First-principles data

We ran DFT-PBEsol on NaCl-type lithium iodide (-2% uniaxial strain along [001]) and found that its density ρ is 4.374 g/cm^3, its average nearest-neighbour interatomic distance is 2.891 angstrom, its minimum distance from I to its nearest neighbors is 2.891 angstrom, its maximum first-shell I–neighbour separation r_max is 2.964 angstrom and its average lateral strain is 0.480 %. As measured, unstrained LiI (NaCl structure, Fm-3m) has a density of 4.061 g/cm³ (298 K, X-ray density, X-ray diffraction).

We ran DFT-PBEsol on hcp hafnium metal (P63/mmc, #194) and found that its density ρ is 13.76 g/cm^3, its average nearest-neighbour interatomic distance is 3.091 angstrom, its unit cell dimension a is 3.157 angstrom, its lattice parameter c is 4.991 angstrom and its mean distance d_avg of the 12 nearest atoms from the Hf site is 3.124 angstrom. In the lab, Hf (P63/mmc) shows a density of 13.31 g/cm³ (hexagonal, 298 K) and a = 3.188, c = 5.042 Å (HCP).

When the titanium cadmium carbide Ti3CdC (Pm-3m, #221) is calculated with DFT-PBEsol, the density ρ is 6.041 g/cm^3, the average nearest-neighbour interatomic distance is 2.270 angstrom, the unit cell dimension a is 4.192 angstrom and the mean distance d_avg of the 12 nearest atoms from the Cd site is 2.964 angstrom. Experimentally, it has a = 4.229 Å (cubic antiperovskite).

We ran DFT-PBEsol on intermetallic Hf2Pd (I4/mmm, #139) and found that its density ρ is 13.64 g/cm^3, its average nearest-neighbour interatomic distance is 2.851 angstrom, its unit cell dimension a is 3.258 angstrom, its lattice parameter c is 10.63 angstrom and its mean distance d_avg of the 12 nearest atoms from the Pd site is 2.987 angstrom. In the lab, it shows a = 3.251, c = 11.061 Å (X-ray powder diffraction).

When the hafnium tantalum boride HfTa3B8 (P6/mmm, #191) is calculated with DFT-PBEsol, the density ρ is 12.15 g/cm^3, the average nearest-neighbour interatomic distance is 2.000 angstrom, the unit cell dimension a is 6.196 angstrom, the lattice parameter c is 3.320 angstrom, the mean separation ⟨d⟩ between hafnium and its 12 closest neighbors is 2.446 angstrom and the mean separation ⟨d⟩ between tantalum and its 12 closest neighbors is 2.438 angstrom.

When the potassium tin phosphide KSnP (P63/mmc, #194) is calculated with DFT-r2SCAN, the density ρ is 3.307 g/cm^3, the average nearest-neighbour interatomic distance is 3.014 angstrom, the unit cell dimension a is 4.630 angstrom, the lattice parameter c is 10.21 angstrom and the mean distance d_avg of the 3 nearest atoms from the Sn site is 2.673 angstrom.

When LiAg (P4/mmm) is calculated with DFT-PBEsol, the density ρ is 6.362 g/cm^3, the average nearest-neighbour interatomic distance is 2.690 angstrom, the mean separation ⟨d⟩ between lithium and its 12 closest neighbors is 2.826 angstrom and the mean separation ⟨d⟩ between silver and its 12 closest neighbors is 2.826 angstrom. Measurements on LiAg (CsCl type, Pm-3m) find a density of 5.99 g/cm³.

When NaCl-type lanthanum monoantimonide (-3% biaxial strain in the (001) plane) is calculated with DFT-PBEsol, the density ρ is 6.810 g/cm^3, the average nearest-neighbour interatomic distance is 3.130 angstrom, the minimum distance from La to its nearest neighbors is 3.130 angstrom, the maximum first-shell La–neighbour separation r_max is 3.245 angstrom and the out-of-plane strain ε⊥ for the (001) orientation is 0.578 %.

When WAs (I41md) is calculated with DFT-PBEsol, the density ρ is 13.40 g/cm^3, the average nearest-neighbour interatomic distance is 2.546 angstrom, the unit cell dimension a is 3.346 angstrom, the lattice parameter c is 11.46 angstrom and the mean distance d_avg of the 6 nearest atoms from the W site is 2.547 angstrom.

We ran DFT-PBEsol on intermetallic TiMo3 (Cmmm, #65) and found that its density ρ is 9.062 g/cm^3, its average nearest-neighbour interatomic distance is 2.691 angstrom, its unit cell dimension a is 3.131 angstrom, its unit-cell parameter b is 4.473 angstrom, its lattice parameter c is 8.783 angstrom and its mean distance d_avg of the 8 nearest atoms from the Ti site is 2.719 angstrom.

We ran DFT-PBEsol on Li2MgTl (Fm-3m) and found that its density ρ is 5.434 g/cm^3, its average nearest-neighbour interatomic distance is 2.887 angstrom, its unit cell dimension a is 6.668 angstrom and its mean distance d_avg of the 8 nearest atoms from the Tl site is 2.887 angstrom. Measurements on Li2MgTl (Fm-3m) find a = 6.796 Å (diffraction).

We ran DFT-PBEsol on intermetallic CaPt5 (P6/mmm, #191) and found that its density ρ is 15.76 g/cm^3, its average nearest-neighbour interatomic distance is 2.730 angstrom, its unit cell dimension a is 5.314 angstrom, its lattice parameter c is 4.375 angstrom and its average distance from the Pt site to the atoms in its nearest-neighbour shell is 2.667 angstrom. In experiments on it, a = 5.322, c = 4.368 Å.